AgIF6 (Fm-3m)
functional: LDA
E_f: -1.42 eV per atom

VCu2LiSe4 (P-42m)
functional: PET-OMAD-S (machine-learned potential)
E_f: -0.62 eV per atom

SnHgPbS3 (P3m1)
functional: N12
E_f: -0.22 eV per atom

RhLiNa2H6 (P-3m1)
functional: LDA
E_f: -0.49 eV per atom

KCsBr2 (Fm-3m)
functional: PBEsol
E_f: -1.83 eV per atom

Ni2NbTa3 (Amm2)
functional: MACE-MPA-0 (machine-learned potential)
E_f: -0.11 eV per atom

MoTe2 (P-6m2)
functional: rVV10
E_f: -0.17 eV per atom
experimental value: MoTe2 (P21/m): formation enthalpy -84 kJ/mol (powder, 298.15 K, quoted from O'Hare and Hope)

In2ZnGeN4 (I-4)
functional: LDA
E_f: -0.36 eV per atom

Hf2N2Se (P-3m1)
functional: vdW-DF
remark: doubtful: it includes the strain energy of another functional's geometry
E_f: -1.83 eV per atom

TaCu3 (P4/mmm)
functional: LDA
E_f: 0.37 eV per atom

InGaP2 (Pmc21)
functional: PET-MAD-S 1.6 (machine-learned potential)
E_f: -0.42 eV per atom

Hg2CuBS4 (I-4)
functional: HSE06
E_f: -0.33 eV per atom

InSc2BN4 (Pm)
functional: r²SCAN
E_f: -0.97 eV per atom

Cu2Ni3Ba (P6/mmm)
functional: MACE-MPA-0 (machine-learned potential)
E_f: 0.05 eV per atom

BiLiF4 (I41/amd)
functional: r²SCAN
E_f: -2.70 eV per atom

SnTiSe2Te2 (C2/m)
functional: optB88-vdW
E_f: -0.55 eV per atom

Sn6S2SeTe3 (C2/m)
functional: PET-MAD-S 1.6 (machine-learned potential)
E_f: -0.33 eV per atom

ZnHg2Te3 (Imm2)
functional: r2SCAN+SOC
remark: doubtful: it includes the strain energy of another functional's geometry
E_f: -0.33 eV per atom

In2CdZnLi2Se6 (P1)
functional: r2SCAN+D3(BJ)-ATM
E_f: -0.95 eV per atom

CsH2P (Cm)
functional: r2SCAN+D3(BJ)
E_f: -0.39 eV per atom

Mo2W2Si7Ge (I4mm)
functional: HSE06
E_f: -0.40 eV per atom

SnGeTi2O6 (Pm)
functional: rVV10
E_f: -2.46 eV per atom

Au2AgZn (P4/mmm)
functional: MS-B86bl
E_f: -0.17 eV per atom

Au2MgSc (P4/mmm)
functional: PET-OMat-S (machine-learned potential)
E_f: -0.74 eV per atom

InCuNi (Amm2)
functional: HSE06
E_f: -0.05 eV per atom

PdPt2Si (Fmmm)
functional: HSE06
E_f: -0.66 eV per atom

SnTaS3Se (P3m1)
functional: revTPSS
remark: doubtful: it includes the strain energy of another functional's geometry
E_f: -0.54 eV per atom

Be2Cd2SSe3 (P3m1)
functional: r²SCAN
E_f: -0.78 eV per atom

NiV2Si2 (Immm)
functional: r2SCAN+rVV10
E_f: -0.54 eV per atom

HfTaNbC3 (P3m1)
functional: HSE06
remark: doubtful: it includes the strain energy of another functional's geometry
E_f: -0.86 eV per atom

HfScN2 (P4/mmm)
functional: GAM
E_f: -1.21 eV per atom

IrLaC2 (Cmcm)
functional: rMS-RPBEl
remark: doubtful: it includes the strain energy of another functional's geometry
E_f: -0.31 eV per atom